With GGA-PBEsol, we obtain for the manganese iron tantalum oxide MnFeTa2O8 (No. 8) a formation energy of -2.36 eV per atom.

With r²SCAN, we obtain for intermetallic TaNb3Ru4 (No. 65) (remark: doubtful: it includes the strain energy of another functional's geometry) a formation energy of -0.33 eV per atom.

With PET-OMAD-S+D3(BJ) (machine-learned potential), we obtain for Al5P4As (No. 160) a formation energy of -0.48 eV per atom.

Calculations on paraguanajuatite (Bi2Se3) with PBE+D3(BJ) yield a formation energy of -0.40 eV per atom. In the lab, Bi2Se3 (R-3m) shows a formation enthalpy of -139 kJ/mol (at 298 K, by electromotive force measurements).

With PET-MAD-S 1.6 (machine-learned potential), we obtain for NbWTa2S6Se2 (No. 6) (remark: doubtful: it includes the strain energy of another functional's geometry) a formation energy of -1.07 eV per atom.

Calculations on the cadmium hafnium oxide CdHfO3 (No. 8) with revPBE yield a formation energy of -2.23 eV per atom.

Calculations on Ni4AuCuSn2 (R-3m) with DFT-LDA (remark: doubtful: it includes the strain energy of another functional's geometry) yield a formation energy of -0.14 eV per atom.

Calculations on C49 ZrSi2 with PET-OMat-S (machine-learned potential) yield a formation energy of -0.65 eV per atom. Experiment gives it a formation enthalpy of -159 kJ/mol, or -0.549 eV/atom (C49, 298 K).

Calculations on W2Se3S (Cm) with SevenNet-l3i5 (machine-learned potential) (remark: doubtful: it includes the strain energy of another functional's geometry) yield a formation energy of -0.62 eV per atom.

Calculations on Hf2ZrC3 (Immm) with GGA-PBE (remark: doubtful: it includes the strain energy of another functional's geometry) yield a formation energy of -0.96 eV per atom.

With DFT-LDA, we obtain for 3R-MoSSe a formation energy of -0.92 eV per atom.

Calculations on NaMoSO (R3m) with AM05 (remark: doubtful: it includes the strain energy of another functional's geometry) yield a formation energy of -1.15 eV per atom.